Computed values

Compound; Space group; Case; Theory; Remark; Result; experimental value
Fe3CoNi8; P2/m; -; DFT-LDA; -; magnetic moment 1.2 μB per atom; -
gamma-Co2SiO4; -; +1.5% biaxial strain in the (001) plane; DFT-LDA; doubtful: the average over energy may be far from the value at the Fermi level itself, and can even change the other way; density of states within about 0.4 eV of the Fermi level 0.587 states/eV per atom; -
La2CoNiSe6; R-3; +3% shear strain between [1-100] and [0001]; SevenNet-l3i5 (machine-learned potential); -; "energy relative to the unstrained cell 0.835 meV/atom; shear stress 0.421 GPa"; -
rocksalt ZnO; Fm-3m; -; vdW-DF; -; volume 11 Å³ per atom; ZnO (P63mc): volume 11.90 Å³/atom (293 K, diffraction)
tetragonal zircon BiVO4; -; -; GGA-PBE; -; volume 15 Å³ per atom; volume 14.63 Å³/atom (diffraction)
Ba2Sn; Pnma; +3% uniaxial strain along [001]; RPBE; -; theoretical band gap 0.3 eV; -
Pd2Ge; P6_3/mmc; -; GGA-PBE; -; volume 15 Å³ per atom; -
CdH2O2; -; two-dimensional crystal; GGA-PBEsol; -; ionization energy 4.3 eV; -
rock-salt RbBr; Fm-3m; -; revPBE; -; volume 47 Å³ per atom; volume 40.65 Å³/atom (diffraction)
delafossite CuInO2; -; -; GGA-PBEsol; -; theoretical band gap 0.4 eV; -
Ga2SeS; P-3m1; -; revPBE+D3(BJ); -; volume 23 Å³ per atom; -
NiSi; F-43m; -; GGA-PBE; -; formation energy 0.2 eV per atom; NiSi (Pnma): formation enthalpy -89.6 kJ/mol (298 K)
cubic ZrO2; Fm-3m; -; GGA-PBE; -; hole mass (harmonic mean over directions) 0.716 m_e; -
Al4Sb3Bi; Pmm2; -; MACE-MPA-0 (machine-learned potential); -; formation energy -0.1 eV per atom; -
Sn2S3Te; P3m1; +2.4% biaxial strain in the (0001) plane, other dimensions held; PBE+D3(BJ); -; "mean distance to the nearest neighbour 2.685 Å; shortest distance from Sn to its first shell of neighbours 2.628 Å; longest distance from Sn to its first shell of neighbours 2.931 Å"; -
CaLaNi2O5; P4/mmm; -; PBE+U; -; volume 13 Å³ per atom; -
InCl3; -; two-dimensional crystal, on the lattice of InBr3; GGA-PBEsol; -; lowest optical phonon at the zone centre (negative if imaginary) 63.63 cm⁻¹; -
HgZnSeTe; R3m; -; GGA-PBE; -; "lattice constant a 4.400 Å; lattice constant c 21.44 Å; density 6.547 g/cm³; mean distance to the nearest neighbour 2.586 Å; shortest distance from Se to its first shell of neighbours 2.470 Å; longest distance from Se to its first shell of neighbours 2.717 Å"; -
AlNiCu; I4mm; -; SCAN; -; "density of states within about 0.2 eV of the Fermi level 0.429 states/eV per atom; mean Fermi velocity 6.814 10⁵ m/s"; -
CuSbF4; Cmmm; at 6 GPa; GGA-PBEsol; doubtful; "lattice constant b 6.565 Å; shortest distance from Cu to its first shell of neighbours 1.978 Å"; -
Rb2FBr; P4/mbm; -1% uniaxial strain along [100]; MACE-MPA-0 (machine-learned potential); -; volume 32 Å³ per atom; -
NbVW2; P2/m; -2.4% uniaxial strain along [010]; GGA-PBE; -; "lattice constant a 2.782 Å; lattice constant b 4.360 Å; lattice constant c 5.280 Å; density 13.45 g/cm³; mean distance to the nearest neighbour 2.688 Å; shortest distance from W to its first shell of neighbours 2.678 Å"; -
LiZnC12; P6/mmm; -; GGA-PBEsol; -; "density of states within about 0.4 eV of the Fermi level 0.133 states/eV per atom; shear modulus (Hill average) 71.57 GPa; Young's modulus (Hill average) 172.1 GPa; elastic constant C11 683.4 GPa; elastic constant C12 118.9 GPa; elastic constant C13 -0.74 GPa"; -
In4Se3S; P3m1; -; DFT-LDA; -; bulk modulus 34 GPa; -
willemite-II Si3N4; I-43d; -; PW91; -; volume 10 Å³ per atom; Si3N4 (P63/m): volume 10.39 Å³/atom (200 K, diffraction)
La4As3; I-43d; -; GGA-PBEsol; -; formation energy -1.3 eV per atom; -
TiVO4; -; two-dimensional crystal, -0.8% biaxial strain in its plane; LDA (VWN); -; magnetic moment 0.2 μB per atom; -
ScInN2; P-3m1; -2.4% uniaxial strain along [0001]; GGA-PBE; -; "energy relative to the unstrained cell 7.343 meV/atom; uniaxial stress, positive in tension -7.748 GPa"; -
In2GaAlO6; Cm; +3% biaxial strain in the (001) plane; GGA-PBE; doubtful; hole mass (harmonic mean over directions) 1.975 m_e; -
KScHf2O6; Amm2; at 15 GPa; GGA-PBE; -; volume 13 Å³ per atom; -
cubic Laves phase NaAu2; -; -1.5% biaxial strain in the (001) plane, other dimensions held; GGA-PBE; -; "density of states at the Fermi level 0.232 states/eV per atom; energy relative to the unstrained cell 4.882 meV/atom; mean in-plane stress, positive in tension -2.625 GPa"; -
Ba4Co6MoO16; Fmm2; -; PBE+U; -; volume 18 Å³ per atom; -